DFT results

Q: What does optB88-vdW give for Ba2Sr2HfNbTi2O12 [P-4m2]?
A: The computed band gap is 0.0 eV.

Task: estimate the PBEsol result for Cd2Hg2ZnS5 [Imm2].
Answer: computed band gap 0.4 eV

Q: What does PBE give for Sc2GaPO7 [Cm]?
A: The computed band gap is 4.7 eV.

Q: What does r²SCAN+D3(BJ) give for ordered Sn0.75Ge0.25Se2 [P-3m1]?
A: The computed band gap is 0.3 eV.

Q: What does r2SCAN give for altaite (lead monotelluride)?
A: The computed band gap is 1.1 eV.
Experiment gives it a band gap of 0.3 eV (approximate).

Task: estimate the revPBE+D3 result for zinc-blende ZnS [F-43m].
Answer: computed band gap 2.1 eV
Measurements on it find a band gap of 3.6 eV (sphalerite, at Γ).

Task: estimate the LAK result for BeZn2S2Te [Imm2].
Answer: computed band gap 2.1 eV

Task: estimate the HSE06@PBE result for a sheet of ZrAsBr [P3m1] (3 layers) (remark: doubtful: differences from other cells or methods may come from unequal k-meshes, smearings or other settings).
Answer: computed band gap 0.9 eV

Task: estimate the PBE result for ordered ZnTe0.25Se0.75 [P-43m].
Answer: computed band gap 0.9 eV

Task: estimate the PBEsol+D3(BJ) result for a sheet of ordered InSe0.5S0.5 [P63mc] (3L).
Answer: computed band gap 0.9 eV

Task: estimate the LDA result for a (001) slab of fcc elemental tin (9.5 Å thick film).
Answer: computed band gap 0.0 eV
In experiments on bulk Sn (α), the band gap is 0.0 eV (300 K, direct).

Q: What does PBE0 give for CaMgSi (calcium magnesium silicide) [F-43m]?
A: The computed band gap is 1.8 eV.
Experimentally, CaMgSi (Pnma) has a band gap of 0.26 eV (photoemission).

Task: estimate the PBEsol result for fluorite CdF2 [Fm-3m].
Answer: computed band gap 2.7 eV
When it is measured, the band gap is 8.0 eV (approximate).

Q: What does HSE06 give for TiBr3Cl [C2]?
A: The computed band gap is 2.7 eV.

Q: What does PBE+D3(BJ) give for In2AlGaTe4 [P3m1]?
A: The computed band gap is 0.5 eV.

Q: What does vdW-DF2 give for a (001) slab of rutile vanadium(IV) oxide (7.1 Å thick film)?
A: The computed band gap is 0.0 eV.
Experiment gives bulk VO2 (monoclinic, P21/c) a band gap of 0.7 eV (low-temperature semiconducting phase).

Q: What does LDA give for a (11-20) slab of PdCoOSe [R3m] (9.5 Å thick film)?
A: The computed band gap is 0.0 eV.

Q: What does r2SCAN give for ordered YSc1.5In0.5N3 [Pm]?
A: The computed band gap is 1.5 eV.

Task: estimate the HSE06@PBE result for a sheet of Sb2Te2Se.
Answer: computed band gap 1.2 eV

Q: What does PBEsol give for a (110) slab of MnFePtGa [F-43m] (4.2 Å thick film)?
A: The computed band gap is 0.0 eV.

Task: estimate the HSE06@PBE result for a (001) slab of anticotunnite sodium monosulfide (16.6 Å thick film).
Answer: computed band gap 2.9 eV

Q: What does WC give for ScInN2 [R-3m]?
A: The computed band gap is 1.8 eV.

Q: What does HSE06@PBE give for a (100) slab of In3P2As [I-4m2] (4.2 Å thick film)?
A: The computed band gap is 2.3 eV.

Q: What does HSE06 give for a sheet of ordered Sn0.5Ge0.5SSe?
A: The computed band gap is 1.1 eV.

Q: What does PBEsol give for a (001) film of ZrGeO4 (zirconium orthogermanate) (thickness t ≈ 10 Å)?
A: The computed band gap is 3.9 eV.

Q: What does HSE06 give for a (100) slab of ordered MgS0.6Te0.4 [I-4m2] (4.3 Å thick film)?
A: The computed band gap is 2.6 eV.

Task: estimate the r2SCAN result for a (11-20) slab of InGaNSb [R3m] (7.7 Å thick film).
Answer: computed band gap 0.2 eV

Task: estimate the PBE+D3(BJ) result for a (001) slab of Ba2CuO3 [Immm] (6.5 Å thick film).
Answer: computed band gap 0.0 eV

Q: What does PBEsol give for a (001) slab of WRuO4 [P-421m] (5.7 Å thick film)?
A: The computed band gap is 0.4 eV.

Task: estimate the PBEsol result for a (100) slab of ordered GaAs0.4Sb0.6 [Imm2] (6.3 Å thick film) (remark: doubtful: the gap is so narrow that the bands may be crossed or inverted).
Answer: computed band gap 0.1 eV

Task: estimate the PW91 result for a (010) slab of ScIn2Cu3O6 [C2/m] (4.9 Å thick film).
Answer: computed band gap 0.8 eV

Task: estimate the HSE06 result for a sheet of InGaTeSe.
Answer: computed band gap 1.9 eV